First-principles data

At the PBE+D4 level, ordered InTe0.6S0.4 [I4/mmm] shows a density of states within about 0.2 eV of the Fermi level of 0.385 states/eV per atom.
According to PBE+U, Rb3FeAs2O8 [C2/m] has a formation energy of -1.91 eV per atom.
At the r2SCAN level, LiNbO3 [Cc] (at 12 GPa) (remark: doubtful: it includes the strain energy of another functional's geometry) shows an enthalpy relative to the R-3c structure of -47.89 meV/atom.
According to PBEsol, Nb2VN3 [Immm] has a lattice constant a of 3.028 Å, a lattice constant b of 4.309 Å, a lattice constant c of 9.102 Å, a density of 7.795 g/cm³, a mean distance to the nearest neighbour of 2.116 Å and a shortest distance from V to its first shell of neighbours of 2.075 Å.
According to PBEsol, Sn4S5Se3 [R3m] (-2.25% uniaxial strain along [1-100], other dimensions held) has an energy relative to the unstrained cell of 3.307 meV/atom and a uniaxial stress, positive in tension of -1.907 GPa.
At the CHGNet 0.3.0 (machine-learned potential) level, Co3TiSi8 [Cmmm] (at 4 GPa) shows a volume of 13.4 Å³ per atom.
At the PBE level, GaAlP2 [P-4m2] shows a lowest optical phonon at the zone centre (negative if imaginary) of 122.8 cm⁻¹ and a mean electronic relative permittivity of 9.344.
According to LDA, ordered In0.2Ga0.8P [R3m] has a volume of 20.6 Å³ per atom.
At the PBE+SOC level, cubic SrTiO3 shows a volume of 12.3 Å³ per atom. Experiment gives it a volume of 11.85 Å³/atom (diffraction).
At the PBE level, ordered Mg0.5Zn0.5F2 [I4_1/amd] shows a volume of 10.6 Å³ per atom.
At the PBEsol level, MnZrO3 [R-3] (uniaxially strained by -1.6% along [1-100]) shows a lattice constant c of 14.30 Å, a density of 5.411 g/cm³, a mean distance to the nearest neighbour of 2.046 Å, a shortest distance from Zr to its first shell of neighbours of 2.030 Å, a longest distance from Zr to its first shell of neighbours of 2.190 Å and a mean transverse strain of 0.620 %.
At the PBE level, Co2Ni3Si10 [R-3m] (remark: doubtful: it includes the strain energy of another functional's geometry) shows a formation energy of -0.37 eV per atom.
According to revPBE, rutile MoO2 (remark: doubtful: the cells may be in different spin or electronic states, so their differences needn't come from the stated change) has a volume of 11.8 Å³ per atom. Experiment gives MoO2 (P42/mnm) a volume of 11.02 Å³/atom (diffraction).
According to HSE06@PBE, cubic double perovskite Ba2BiTaO6 (uniaxially strained by +2% along [001]) has a calculated band gap of 3.81 eV. When Ba2BiTaO6 (R-3) is measured, the band gap is 3.2 eV (film, 40 nm, optical absorption).
At the PBE0@PBE level, MgCdZn2O4 [P3m1] (+2.25% biaxial strain in the (0001) plane) shows a calculated band gap of 2.18 eV.
At the PBEsol level, TiNbAlC [P-3m1] shows a lattice constant a of 3.065 Å, a lattice constant c of 13.78 Å, a density of 5.325 g/cm³ and a mean distance to the nearest neighbour of 2.315 Å.
At the PBEsol level, Y2Sc2AlInSb6 [P2/m] shows a density of states within about 0.4 eV of the Fermi level of 0.465 states/eV per atom.
According to PBE, CuAu-I ordered In0.5Ga0.5As has a volume of 26.6 Å³ per atom.
According to LDA, NaLaSn2O6 [Pmm2] has a mean electron effective mass of 0.24 electron masses.
At the PBE level, Hf3ZrC3P [Pmmm] shows a density of states within about 0.2 eV of the Fermi level of 0.222 states/eV per atom.
At the LDA (VWN) level, LaBiTi2O6 [P4/mmm] shows a density of states within about 0.2 eV of the Fermi level of 0.602 states/eV per atom.
At the GLLB-SC level, PbZnSSe [Pmm2] shows a hole mass (harmonic mean over directions) of 0.585 m_e.
According to PBEsol, ScAlN2 [R3m] (+1.5% biaxial strain in the (10-10) plane) has a strain normal to the (10-10) plane of -1.250 %.
At the r2SCAN level, SbAsTa2O8 [P1] shows a hole mass (harmonic mean over directions) of 1.217 m_e.